As measured, unstrained MoIr3 (P63/mmc) has a volume of 14.29 Å³/atom (diffraction). OFR2 predicts that MoIr3 [P63/mmc] (+1.2% biaxial strain in the (11-20) plane) has a volume of 14.5 Å³ per atom.
hybrid DFT (HSE06) predicts that SrCaNH [R3m] has a volume of 17.9 Å³ per atom.
In experiments on InTe (Fm-3m), the volume is 29.22 Å³/atom (diffraction). MACE-MPA-0+D3(BJ) (machine-learned potential) predicts that indium monotelluride [Cm] has a volume of 35.2 Å³ per atom.
sX-LDA gives CsTlSe [P4/nmm] a volume of 36.3 Å³ per atom.